First-principles data

The (010) surface of PbSn2Te3 in Immm (6.3 Å film) was studied in SCAN+rVV10, where its IP equals 4.2 eV.

The (010) face of NbW4Mo in Amm2 (d_slab = 6.3 Å) was studied in HSE06 hybrid DFT (remark: doubtful: the cells may differ in a second way, such as a distortion that only some of them made, so their differences needn't come from the stated change), where its electron work function equals 3.9 eV.

Within PET-OMat-S (machine-learned potential), LaNi4In6 in I-42m is found to have a V/N of 20 A^3/atom.

Within rev-vdW-DF2, the (110) face of Ta5Ru in P4/mmm (d_slab = 9.1 Å) (remark: doubtful: it includes the strain energy of another functional's geometry) is found to have an E_surf of 2.9 J m⁻².

Within HSE06 hybrid DFT, a (100)-cut slab of CsVS3 (film thickness ~10 Å, plane indexed on the ordered lattice, Se replacing the outermost S atoms) is found to have an IP of 4.6 eV.

Within PBEsol+DMFT, Mn2AuN in R-3m is found to have a highest long-lived on-site d-electron moment in the paramagnetic (PM) phase of 3.954 Bohr magnetons and a largest equal-time local magnetic moment of any d shell of 4.072 Bohr magnetons.

Within HSE06 hybrid DFT, neutral O at an interstitial site (O(i)) in ordered YIn1.5Al1.5N4 in P-4 (32-atom supercell) is found to have a computed width of the largest electronic gap close to E_F of 1.440 eV and a computed E_gap (HOMO-LUMO) of 1.440 eV.

Within HISS, the (100) face of Ag2CuSnTe4 in I-42m (d_slab = 6.1 Å) (remark: doubtful: it includes the strain energy of another functional's geometry) is found to have an E_surf of 0.5 J m⁻².

Within DFT (PBEsol), the (10-10) face of CeSn in P6_3/mmc (d_slab = 11.3 Å) is found to have an E_surf of 0.6 J m⁻².

H substituting for O (site 1 of 4) in Mg2SiO4 in Cmc21 (1 in 24) was studied in SevenNet-l3i5+D3(BJ) (machine-learned potential), where its substitution energy E_sub equals 6.3 eV.

Within r2SCAN meta-GGA, Zr3Al2O in P4_132 is found to have a formation enthalpy of -1.3 eV atom⁻¹.

Within GW (G0W0@r²SCAN), Sn3O4 in P2_1/c is found to have a computed width of the largest electronic gap close to E_F of 2.734 eV and a computed E_gap (HOMO-LUMO) of 2.734 eV. Measurements on Sn3O4 (P21/c) find a band gap of 2.46 eV (powder, nanostructure, UV-vis diffuse reflectance).